| formula | space group | system | experiment | theory | calculated largest spacing between adjacent energy levels near the Fermi level [eV] | calculated electronic gap between occupied and empty levels [eV] |
|---|---|---|---|---|---|---|
| Cu₄Zn₂Sn₂SeS₇ | Cm, no. 8 | dopant pair: middle | - | hybrid DFT (HSE06) | 1.228 | 1.228 |
| spinel CdIn₂O₄ | - | Ga_{In} center, 1/16 substitution | - | hybrid DFT (HSE06) | 2.540 | 2.540 |
| ordered In₀.₇₅Ga₀.₂₅P | I4̄2m, no. 121 | - | In0.75Ga0.25P (P63mc): band gap 1.6 eV (nanostructure, 10 K, photoluminescence assigned to band-to-band emission) | hybrid DFT (HSE06) | 1.636 | 1.636 |
| beta-PbO | - | - | band gap 2.7 eV (at an unstated temperature) | hybrid DFT (HSE06) | 2.855 | 2.855 |